First-principles data

r²SCAN run on Sr4AlTaO8 (No. 65) finished: computed energy gap = 3.93 eV
r²SCAN+rVV10 run on Tl2PdBr4 (No. 123), (211) slab finished: surface energy γ = 0.25 J/m2
the study of a defect in HSE06 (with r²SCAN+rVV10's lattice and size correction) run on tetradymite-type Bi2TeSe2, Te antisite on the Bi site finished: HSE06 donor charge transition level below the conduction band minimum = 0.33 eV, defect acceptor charge transition level (CTL) relative to EV from the HSE06 hybrid functional = 0.84 eV, min(ET − EV, EC − ET) for the deepest defect level in HSE06 = 0.33 eV
r²SCAN run on Cr2SiB2 (No. 65) finished: compression modulus = 291 GPa
an optimally tuned hybrid with spin-orbit coupling run on perovskite barium stannate finished: computed energy gap = 3.12 eV [measured: band gap = 3.1 eV (perovskite)]
an optimally tuned hybrid with spin-orbit coupling run on Cu2InBSe4 (No. 82) finished: computed energy gap = 1.95 eV
r²SCAN run on Pd3AgBe2 (No. 123), (001) slab finished: adsorption energy of OH calculated with the r²SCAN functional = 0.15 eV, adsorption energy of OOH calculated with the r²SCAN functional = 3.45 eV, OH adsorption energy minus OOH adsorption energy with the r2SCAN meta-GGA functional = -3.3 eV
r²SCAN+rVV10 run on Ba2ZnO3 (C2/c) finished: mean atomic volume = 17.2 Å³/atom [measured: volume = 17.36 Å³/atom (diffraction)]
r²SCAN run on LiCu2PS4 (Pmn21) (remark: no self-trapped carrier was found) finished: energy gain upon hole self-trapping = 0.00 eV
r²SCAN+rVV10 run on Cu16Cd7CrSn8Te16S16 (No. 42), (111) slab finished: surface energy γ = 0.54 J/m2
r²SCAN+rVV10 run on Fe3Co (No. 123) finished: ρ = 8.29 g cm⁻³, formation energy ΔEcp relative to the most competing phases = 5 meV per atom, cohesive energy Ec = 5.07 eV per atom, density of states at the Fermi level = 0.31 per eV per atom
a search for surface states (r²SCAN+rVV10) run on Al4SbAs3 (No. 215) finished: computed energy depth to which empty surface states extend into the bandgap = 0.01 eV, computed in-gap extent of occupied surface states above the bulk VBM = 0.00 eV, computed total in-gap energy width of surface states = 0.01 eV